Simulation summary

trigonal K<sub>5</sub>LiF<sub>6</sub> (potassium lithium fluoride) [#164] / PW91 / average volume per atom: 17.8 Å^3/atom
orthorhombic In<sub>3</sub>GaTe<sub>2</sub>Se<sub>2</sub> [#22] / LDA / average volume per atom: 27.1 Å^3/atom
monoclinic Ge<sub>4</sub>Se<sub>3</sub>Te [#6], biaxially strained by -3% in the (001) plane / rev-vdW-DF2 / average volume per atom: 23.5 Å^3/atom
CuZnSi2O6 [R3] / SevenNet-l3i5 (machine-learned potential) / average volume per atom: 9.2 Å^3/atom
orthorhombic Ti<sub>2</sub>V<sub>2</sub>Si<sub>3</sub>Ge [#47] / GGA-PBE / average volume per atom: 14.2 Å^3/atom
hexagonal Ag<sub>4</sub>InGe (silver indium germanide) [#187] / PET-MAD-S 1.6 (machine-learned potential) / average volume per atom: 18.6 Å^3/atom
monoclinic Hg<sub>4</sub>SSe<sub>3</sub> [#6] / PET-MAD-S 1.6+D3(BJ) (machine-learned potential) / average volume per atom: 28.4 Å^3/atom
trigonal Al<sub>3</sub>As<sub>2</sub>Sb [#156], biaxially strained by +1.5% in the (10-10) plane / PET-OMat-S (machine-learned potential) / average volume per atom: 26.2 Å^3/atom
cubic intermetallic Fe<sub>4</sub>Co<sub>3</sub>Ni [#229], +1% [111] uniaxial strain / PET-OMat-S (machine-learned potential) / average volume per atom: 11.5 Å^3/atom
trigonal intermetallic TaNb<sub>2</sub>Ru<sub>9</sub> [#164], biaxially strained by -0.8% in the (10-10) plane / GGA-PBEsol / average volume per atom: 14.1 Å^3/atom
tetragonal LiSbSe<sub>2</sub> [#141], biaxially strained by -1.5% in the (100) plane / r²SCAN / average volume per atom: 22.4 Å^3/atom
alpha-quartz-type CO<sub>2</sub>, at 7.5 gigapascals / GGA-PBE / average volume per atom: 7.1 Å^3/atom; vs expt.: CO2 (Pa-3) at ambient pressure: volume = 14.82 Å³/atom (150 K, diffraction)
Al$_2$GaInSb$_4$ [P1], ordered P1 structure with 50% unlike-atom pairs / PET-MAD-S 1.6 (machine-learned potential) / average volume per atom: 30.6 Å^3/atom
cubic intermetallic PdIn [#221] / GGA-PBE / average volume per atom: 18.0 Å^3/atom
orthorhombic Fe<sub>3</sub>NiO<sub>4</sub> (iron nickel oxide) [#47], biaxially strained by -2% in the (001) plane / PET-OMat-S (machine-learned potential) / average volume per atom: 10.2 Å^3/atom
rhombohedral Co<sub>3</sub>Mn<sub>2</sub>S<sub>2</sub> (cobalt manganese sulfide) [#166], biaxially strained by -1.5% in the (0001) plane / PET-OMat-S (machine-learned potential) / average volume per atom: 13.6 Å^3/atom